{"formula": "rhombohedral Cd3InGaO6", "sg": "#160", "xc": "SevenNet-l3i5 (machine-learned potential)", "remark": "without LO-TO splitting", "maximum zone-center phonon frequency (no LO-TO splitting) [cm-1]": 592}
{"formula": "trigonal BaMg2P2", "sg": "#164", "case": "+2.25% biaxial strain in the (0001) plane, other dimensions held", "xc": "optB88-vdW", "calculated band gap [eV]": 1.25}
{"formula": "hexagonal Fe2Mo", "sg": "#194", "case": "+2% biaxial strain in the (10-10) plane", "measured": "unstrained Fe2Mo (C14, P63/mmc): a = 4.73, c = 7.72 Å", "xc": "GGA-PBEsol", "remark": "doubtful", "cell length c [Å]": 7.787, "density [g/cm3]": 9.556, "avg. NN distance r_NN [Å]": 2.410, "shortest Fe–X distance (X in the first shell) [Å]": 2.242, "first-shell Fe bond distance (max.) [Å]": 2.399, "ε_zz (z normal to the (10-10) plane) [%]": -1.355}
{"formula": "orthorhombic HfWSi4", "sg": "#38", "xc": "SCAN", "volume per atom [Å³/atom]": 14.8}
{"formula": "TiPdSi2", "sg": "Pmn21", "xc": "PET-MAD-S 1.6 (machine-learned potential)", "remark": "without LO-TO splitting", "maximum zone-center phonon frequency (no LO-TO splitting) [cm-1]": 377}
{"formula": "InTe", "case": "2D slab, +1% biaxial strain in its plane", "xc": "GGA-PBE", "calculated minimum direct energy gap [eV]": 1.251}
{"formula": "AsP2", "sg": "C2/m", "xc": "PBE+D3(BJ)", "ΔE_f [eV per atom]": 0.07}
{"formula": "monoclinic CaMnO2", "sg": "#12", "case": "-2.4% biaxial strain in the (001) plane, other dimensions held", "xc": "GGA-PBE", "avg. NN distance r_NN [Å]": 2.257, "shortest Mn–X distance (X in the first shell) [Å]": 2.234, "first-shell Mn bond distance (max.) [Å]": 2.247}
{"formula": "CdZnTe2", "sg": "P3m1", "xc": "GGA-PBE", "calculated minimum direct energy gap [eV]": 0.619}
{"formula": "ZrNiSn", "sg": "F-43m", "case": "on the lattice of ZrPtSn", "xc": "GGA-PBEsol", "bulk modulus B [GPa]": 71}
{"formula": "ScInN2", "sg": "P4/mmm", "case": "-1% uniaxial strain along [110]", "xc": "GW (G0W0 from PBE)", "calculated band gap [eV]": 0.97}
{"formula": "monoclinic Si4C3Ge", "sg": "#8", "case": "-1% uniaxial strain along [001]", "xc": "PET-OMAD-S (machine-learned potential)", "ΔE vs. the undeformed cell [meV/atom]": 1.184, "uniaxial stress (+ tensile, − compressive) [GPa]": -3.142}
{"formula": "monoclinic ScInGa2N4", "sg": "#6", "case": "+4.5% uniaxial strain along [100]", "xc": "GGA-PBE", "lattice parameter a [Å]": 5.615, "b [Å]": 3.344, "cell length c [Å]": 5.856, "density [g/cm3]": 5.365, "avg. NN distance r_NN [Å]": 2.018, "shortest Ga–X distance (X in the first shell) [Å]": 1.959}
{"formula": "trigonal Sn3Pb2Si", "sg": "#156", "xc": "GGA-PBE", "calculated band gap [eV]": 0.00}
{"formula": "In2Ga3As5", "sg": "C2", "xc": "GGA-PBE", "volume per atom [Å³/atom]": 25.9}
{"formula": "trigonal MgCdZn2S4", "sg": "#156", "xc": "GGA-PBEsol", "static dielectric constant ε_0": 8.7}
{"formula": "HfZrS2Se2", "sg": "P3m1", "case": "+1.2% biaxial strain in the (0001) plane", "xc": "PET-MAD-S 1.6+D3(BJ) (machine-learned potential)", "ΔE vs. the undeformed cell [meV/atom]": 2.836, "average of the two in-plane principal stresses (tension taken as positive) [GPa]": 1.637}
{"formula": "cubic Ba2HfTiO6", "sg": "#225", "measured": "BaHf0.5Ti0.5O3 (alloy, amorphous): optical gap 4.6 eV (film, spectroscopic ellipsometry)", "xc": "PBE0", "remark": "doubtful: the cells may differ in a second way, such as a distortion that only some of them made, so their differences needn't come from the stated change", "calculated band gap [eV]": 4.71}
{"formula": "tetragonal Ag2AlInTe4", "sg": "#82", "xc": "AM05", "remark": "doubtful: it includes the strain energy of another functional's geometry", "ΔE_f [eV per atom]": -0.21}
{"formula": "trigonal ZrWC", "sg": "#156", "xc": "r²SCAN", "volume per atom [Å³/atom]": 14.4}
{"formula": "rhombohedral Bi2FeAlO6", "sg": "#146", "xc": "GGA-PBE", "remark": "not the ground state", "lowest zone-centre optic mode frequency (negative when imaginary) [cm-1]": 78.80}
{"formula": "monoclinic Al5Co2MnPtCu", "sg": "#6", "xc": "PET-OMat-S (machine-learned potential)", "G_VRH [GPa]": 56.73, "aggregate Young's modulus Y (VRH) [GPa]": 149.2, "polycrystalline Poisson's ratio ν (Hill average)": 0.315, "longitudinal sound speed in the polycrystalline material [km s⁻¹]": 5.357, "transverse acoustic velocity v_T in polycrystalline form [km s⁻¹]": 2.782, "elastic Debye temperature θ_D [K]": 396.0}
{"formula": "4H-SiC", "sg": "#186", "case": "started as P63mc (form 1)", "measured": "formation enthalpy -66.6 kJ/mol (4H)", "xc": "GGA-PBE", "remark": "doubtful: it includes the strain energy of another functional's geometry", "ΔE_f [eV per atom]": -0.27}
{"formula": "rhombohedral Ti2VTa2C5", "sg": "#166", "case": "-1.5% biaxial strain in the (0001) plane", "xc": "r²SCAN", "lattice parameter a [Å]": 3.036, "cell length c [Å]": 37.89, "density [g/cm3]": 9.363, "avg. NN distance r_NN [Å]": 2.153, "shortest C–X distance (X in the first shell) [Å]": 2.108, "first-shell C bond distance (max.) [Å]": 2.194}
{"formula": "cubic SrZrO3", "sg": "#221", "xc": "r²SCAN", "calculated band gap [eV]": 3.91}
{"formula": "Sn2ZrNbO6", "sg": "R3m", "xc": "GGA-PBEsol", "elastic tensor component C33 [GPa]": 151.0, "elastic tensor component C44 [GPa]": 57.01}
{"formula": "monoclinic KSb2", "sg": "#12", "measured": "a = 14.176, b = 4.242, c = 7.093 Å (295 K, Guinier powder X-ray diffraction, on the paper's own axes)", "xc": "r²SCAN", "density [g/cm3]": 4.022, "avg. NN distance r_NN [Å]": 3.117, "lattice parameter a [Å]": 13.46, "b [Å]": 4.169, "cell length c [Å]": 8.569, "angle between the a and c axes of the conventional cell [degrees]": 104.0}
{"formula": "wurtzite MgS", "case": "+1.6% biaxial strain in the (0001) plane", "measured": "unstrained MgS (Fm-3m): volume 17.61 Å³/atom (diffraction)", "xc": "PET-OMat-S (machine-learned potential)", "volume per atom [Å³/atom]": 23.4}
{"formula": "monoclinic Mg3CdZn4O8", "sg": "#6", "xc": "r2SCAN+D3(BJ)", "calculated minimum direct energy gap [eV]": 1.677}
{"formula": "RbLiTa2O6", "sg": "Amm2", "xc": "SevenNet-0 (machine-learned potential)", "volume per atom [Å³/atom]": 13.1}
{"formula": "As2Te3", "case": "2D slab", "xc": "GLLB-SC", "CBM effective mass [m0]": 0.98}
{"formula": "NaFeP2O7", "sg": "P21", "xc": "PBE+U", "maximum atom-resolved spin moment [μB]": 4.380}